Simulation summary

Task: estimate the r²SCAN result for CuAu2TaTe4 in P-42m.
Answer: shear modulus G 19 GPa and elastic modulus 47 GPa

Task: estimate the HSE06 with spin-orbit coupling where it matters, at 300 K result for ZnSi7P2 in P-4m2 (carriers: electrons).
Answer: HSE06 electron DOS mass 1.30 m_0

Q: What does Boltzmann equation in r2SCAN give for ordered Hg₀.₅Zn₀.₅Te in R3m (temperature: 300)?
A: The orientation-averaged phonon thermal conductivity at 300 K from r²SCAN Boltzmann transport calculations is 1.67 W/mK, the κ_lat along the lowest-conductivity axis (T = 300 K, BTE, r²SCAN) is 1.30 W/mK, the max-to-min anisotropy ratio of the phonon thermal conductivity at 300 K from r²SCAN BTE calculations is 1.42, the mean relative phonon linewidth at 300 K (BTE, r2SCAN) is 4.95 % and the wave-like tunneling fraction of the lattice thermal conductivity at 300 K from the Boltzmann transport equation with r2SCAN is 4.27 %.

Q: What does r²SCAN give for La₂BeSiO₆ in Fm3̄m?
A: The incompressibility is 213 GPa.

Q: What does r²SCAN give for TlAuTe in Pbca?
A: The heat of formation is -0.25 eV/atom.

Q: What does r²SCAN give for ScMoReC₃ in P6₃mc?
A: The incompressibility is 308 GPa.

Q: What does r²SCAN give for the Rh₃Ga₃Ge₄(211) surface in Im3̄m?
A: The E_surf is 1.23 J/m2.

Task: estimate the r2SCAN+U result for AlWO4 in P-1.
Answer: cell volume per atom 9.8 A^3/atom
Experimentally, AlWO4 (C2/m) has a volume of 9.78 Å³/atom (diffraction).

Q: What does r²SCAN give for Nb3W in Cmme?
A: The cell volume per atom is 17.4 A^3/atom.

Task: estimate the r2SCAN+rVV10 result for CaAg₂Te₂ in P3̄m1.
Answer: incompressibility 49 GPa

Task: estimate the r²SCAN result for Y₃InC₂ in Pmmn.
Answer: maximum magnetic moment on an individual atom 0.15 Bohr magnetons, saturation magnetization 0.00 T, Fermi-level spin polarization magnitude 0.00 % and energy of the lowest non-ferromagnetic order relative to the ferromagnetic state -14 meV per magnetic atom

Q: What does the Boltzmann equation for a metal (r2SCAN, scaled by Ziman's formula, with PBEsol's spin-orbit correction) give for OsIr₇Al₈ in Pm3̄m (spin-orbit: if heavy)?
A: The electrical resistivity due to phonon scattering at 77 K in the Ziman approximation, using r2SCAN with any correction for spin-orbit interaction is 0.28 μΩ·cm.